Within GFN1-xTB (tight binding), TaW2MoSe8 (space group P3m1) (-2.4% biaxial strain in the (0001) plane) is found to have a density of states within about 0.4 eV of the Fermi level of 0.315 states/eV per atom, an energy relative to the unstrained cell of 12.81 meV/atom and a mean in-plane stress, positive in tension of -4.503 GPa.

Within PBEsol, AlCu (space group R-3m) (-1.2% uniaxial strain along [0001]) is found to have a lowest optical phonon at the zone centre (negative if imaginary) of 177.5 cm⁻¹.

Within PET-OMAD-S (machine-learned potential), gallium arsenide (uniaxially strained by -1.5% along [111]) is found to have a volume of 22.5 Å³ per atom. When unstrained GaAs (F-43m) is measured, the volume is 22.59 Å³/atom (diffraction).

tetragonal Hf2TiO6 (space group No. 139) (at 12 gigapascals) was studied in PET-OMAD-S (machine-learned potential), where its volume equals 9.7 Å³ per atom.

monoclinic GeSi2N4 (space group No. 9) (under uniaxial strain of +1.6% in the [100] direction, other dimensions fixed) was studied in GFN1-xTB (tight binding), where its energy relative to the unstrained cell equals 2.339 meV/atom and its uniaxial stress, positive in tension equals 4.271 GPa.

orthorhombic ordered Cd0.8Hg0.2Se (space group No. 44) was studied in PET-OMat-S (machine-learned potential), where its formation energy equals -0.54 eV per atom.

Within HSE06@PBE, monoclinic Sr2PbSnO6 (space group No. 12) (ε_biax = +3% in the (001) plane) is found to have a computed band gap of 1.54 eV.

TiWRu2 (space group P4/mmm) was studied in MACE-MPA-0 (machine-learned potential), where its bulk modulus equals 279 GPa.

Within rVV10, hexagonal ScPbPBr2 (space group No. 187) (at 3 gigapascals) is found to have a lowest optical phonon at the zone centre (negative if imaginary) of -135.9 cm⁻¹.

TiO2 (space group P3121) (-2% biaxial strain in the (0001) plane) was studied in PBEsol, where its lattice constant a equals 5.598 Å, its lattice constant c equals 6.173 Å, its density equals 2.375 g/cm³, its mean distance to the nearest neighbour equals 1.808 Å, its shortest distance from O to its first shell of neighbours equals 1.808 Å and its longest distance from O to its first shell of neighbours equals 1.809 Å. Experiment gives unstrained TiO2 (rutile, P42/mnm) a density of 4.26 g/cm³ (white pigment).

rhombohedral PbSnSbCl (space group No. 160) (ε_biax = +2% in the (0001) plane) was studied in PBEsol, where its strain normal to the (0001) plane equals -2.947 %.

Within EAM (force field), B2 TiCo (space group No. 221) is found to have a volume of 14.2 Å³ per atom.

Within LDA, Co2Ni2AlSi7 (space group Fmm2) is found to have a density of states within about 0.4 eV of the Fermi level of 0.270 states/eV per atom.

monoclinic Au3Cu5O4 (space group No. 5) was studied in PBEsol+U+D3(BJ), where its electron effective mass equals 1.61 electron masses.

rhombohedral BaTi2HfO6 (space group No. 155) (at 9 gigapascals) was studied in r2SCAN, where its computed band gap equals 0.00 eV.

Within PBE, tetragonal HfNbO4 (space group No. 119) is found to have a volume of 13.8 Å³ per atom.

Within PBEsol, SiGe3 (space group P-6m2) (+1% uniaxial strain along [1-100]) is found to have a lattice constant a of 3.994 Å, a lattice constant c of 13.00 Å, a density of 4.579 g/cm³, a mean distance to the nearest neighbour of 2.421 Å, a shortest distance from Ge to its first shell of neighbours of 2.426 Å and a longest distance from Ge to its first shell of neighbours of 2.474 Å.

Within LDA, monoclinic ZrSiC2 (space group No. 8) is found to have a hole mass (harmonic mean over directions) of 1.652 m_e.

tetragonal Cu3In2GaSe6 (space group No. 115) (ε_biax = -1% in the (001) plane) was studied in PBE0, where its computed smallest direct gap equals 1.514 eV.

rhombohedral zinc silicon nitride (space group No. 160) was studied in LDA, where its computed band gap equals 0.68 eV.

In3AgSn (space group Cm) was studied in PBEsol, where its density of states within about 0.2 eV of the Fermi level equals 0.414 states/eV per atom.

B2 W0.5Mo0.5 (uniaxially strained by -3% along [111]) was studied in EAM (force field), where its lowest optical phonon at the zone centre (negative if imaginary) equals 187.5 cm⁻¹.

Within HSE06, a sheet of SnPtS2Se2 is found to have an ionization energy of 6.11 eV.

Zn5SSe3Te (space group Imm2) was studied in HSEsol, where its computed smallest direct gap equals 1.847 eV.